We ran HSE06 hybrid DFT on 2-MnP4 (-2% biaxial strain in the (010) plane) (remark: without LO-TO splitting) and found that its ω_max(Γ) is 591 1/cm.

When TiAgCu4 (F-43m) is calculated with HSE06 hybrid DFT (remark: without LO-TO splitting), the ω_max(Γ) is 341 1/cm.

We ran r2SCAN meta-GGA on Au3BiTe4 (C2/m) (on the lattice of Ag3BiTe4) (remark: without LO-TO splitting) and found that its ω_max(Γ) is 164 1/cm.

We ran r2SCAN meta-GGA on Fr2K2OBr2 (I4/mmm) (remark: without LO-TO splitting) and found that its ω_max(Γ) is 246 1/cm.

We ran PET-OMat-S (machine-learned potential) on TiRuNiAl (F-43m) (remark: without LO-TO splitting) and found that its ω_max(Γ) is 314 1/cm.

We ran r2SCAN meta-GGA on RbKS5 (Cm) (at 1.5 GPa) (remark: without LO-TO splitting) and found that its ω_max(Γ) is 498 1/cm.

We ran DFT-LDA on LiAgZnSiSe4 (I-4) (remark: without LO-TO splitting) and found that its ω_max(Γ) is 435 1/cm.

When Hg3Ag (Cmmm) is calculated with DFT (PBEsol) (remark: without LO-TO splitting), the ω_max(Γ) is 128 1/cm.

When AuSn2In (I4/mmm) is calculated with PET-OMAD-S (machine-learned potential) (remark: doubtful: it relaxed to a cell whose proportions differ from the given one's by over 8%; without LO-TO splitting), the ω_max(Γ) is 130 1/cm.

When BaMnGa2Ge (P4/mmm) (+2.4% biaxial strain in the (100) plane) is calculated with DFT (PBEsol) (remark: without LO-TO splitting), the ω_max(Γ) is 332 1/cm.

When In2AlBN4 (Amm2) is calculated with PET-OMAD-S (machine-learned potential) (remark: without LO-TO splitting), the ω_max(Γ) is 811 1/cm.

We ran DFT (PBEsol) on Mg6TiO8 (Fm-3m) (-1.5% uniaxial strain along [001]) (remark: without LO-TO splitting) and found that its ω_max(Γ) is 653 1/cm.

When wurtzite GaP (P63mc) (+1.5% biaxial strain in the (10-10) plane, other dimensions held) is calculated with r2SCAN meta-GGA (remark: without LO-TO splitting), the ω_max(Γ) is 358 1/cm. In the lab, unstrained GaP (zinc blende, F-43m) shows a highest zone-centre phonon of 367.3 cm⁻¹ (300 K, Raman scattering).

We ran PET-OMAD-S (machine-learned potential) on Ti2Sn3C5 (R3m) (remark: without LO-TO splitting) and found that its ω_max(Γ) is 707 1/cm.

We ran WC on BaAgC2 (P4/mmm) (remark: without LO-TO splitting) and found that its ω_max(Γ) is 576 1/cm.

When Ba4As2HBr (R-3m) is calculated with HSE06 hybrid DFT (remark: without LO-TO splitting), the ω_max(Γ) is 582 1/cm.

When PdAl2Se4 (I-42m) is calculated with PET-OMAD-S (machine-learned potential) (remark: without LO-TO splitting), the ω_max(Γ) is 387 1/cm.

We ran PET-OMat-S (machine-learned potential) on PtAl5 (P-3m1) (remark: without LO-TO splitting) and found that its ω_max(Γ) is 350 1/cm.

We ran r2SCAN meta-GGA on LiRuIn2 (Fm-3m) (remark: without LO-TO splitting) and found that its ω_max(Γ) is 340 1/cm.

When Ag2CuGaF6 (C2/m) is calculated with r2SCAN meta-GGA (remark: without LO-TO splitting), the ω_max(Γ) is 577 1/cm.

When In2B2AsP3 (Pm) is calculated with r2SCAN meta-GGA (remark: without LO-TO splitting), the ω_max(Γ) is 693 1/cm.

We ran DFT (PBEsol) on C40 TaGe2 (+0.75% shear strain between [0001] and [1-100]) (remark: without LO-TO splitting) and found that its ω_max(Γ) is 251 1/cm.

When LiSrZnF6 (P312) is calculated with PET-MAD-S 1.6 (machine-learned potential) (remark: without LO-TO splitting), the ω_max(Γ) is 466 1/cm.

We ran r2SCAN meta-GGA on ordered Cd0.5Zn0.5O (Pmc2_1) (remark: without LO-TO splitting) and found that its ω_max(Γ) is 538 1/cm.